When CuAlSe2 (I-42d) is measured, the band gap is 2.67 eV (295 K). According to hybrid DFT (HSE06), CuAlSe2 (space group Pna21) has a theoretical band gap of 2.40 eV.
At the DFT (r2SCAN) level, Ca9Mn7Tc16O48 (space group R3) shows a net moment of 0.44 μB/atom.
At the r²SCAN+rVV10 level, BiTeCl (space group P4/nmm) shows a net moment of 0.00 μB/atom.
According to PBE force theorem, Rb2Cr3S4 (space group Cm) (transition: Néel) has a Curie-Weiss temperature by the force theorem of -998 K, a magnon bandwidth by the force theorem of 135 meV and a magnon speed by the force theorem of 36.3 km/s.